Calculated properties

Cs$_{4}$Sn$_{3}$PbI$_{12}$ (Pm) | PBE0 | computed band gap: 3.46 eV
NbWS$_{2}$Se$_{2}$ (Cm), freestanding sheet, 2L | r2SCAN+rVV10 | computed band gap: 0.00 eV
antifluorite Na2Se (Fm-3m), (110) surface, 9.7 Å film | DFT-LDA | computed band gap: 1.94 eV
(100)-oriented dimanganese antimonide surface (P4/nmm), 5.8 Å thin film | DFT-LDA (remark: not the ground state) | computed band gap: 0.00 eV
(11-20)-oriented Mg$_{4}$S$_{2}$SeTe surface (P3m1), 10.5 Å thin film | HSE06 hybrid DFT | computed band gap: 3.18 eV
In (I4/mmm), (110) surface, 14.6 Å film | DFT-LDA | computed band gap: 0.00 eV; vs measured: bulk In (I4/mmm): band gap 0 eV (a metal, no gap)
(11-20)-oriented AgCrTe$_{2}$ surface (R3m), 6.2 Å thin film | DFT-LDA | computed band gap: 0.00 eV
Ce$_{2}$ZrO$_{6}$ (P-3m1) | HSE06 hybrid DFT | computed band gap: 3.30 eV